| compound | symmetry | case | expt. | functional | remark | result |
|---|---|---|---|---|---|---|
| ordered In0.8Al0.2P0.8As0.2 | Cm, monoclinic | neutral P-on-In antisite (site 4 of 4), 30-atom simulation cell, with respect to the elemental phases | - | DFT-PBEsol | - | E_f 1.86 eV |
| Sc2TiSiO7 (010) surface | Cm, monoclinic | 13.0-Å-thick slab | - | DFT-PBE | - | ionization potential 6.24 eV |
| ordered Ga0.4Al0.6 (010) surface | C2/m, monoclinic | 10.3-Å-thick slab | - | DFT-PBEsol | doubtful | average DOS within approximately ±0.2 eV of the Fermi level 0.488 states/eV per atom |
| TiO2(B) | C2/m, monoclinic | (110) slab, 10.7-Å-thick slab | TiO2 (P42/mnm): ionisation energy 8.2 eV ((110) face) | RPBE | - | ionization potential 7.06 eV |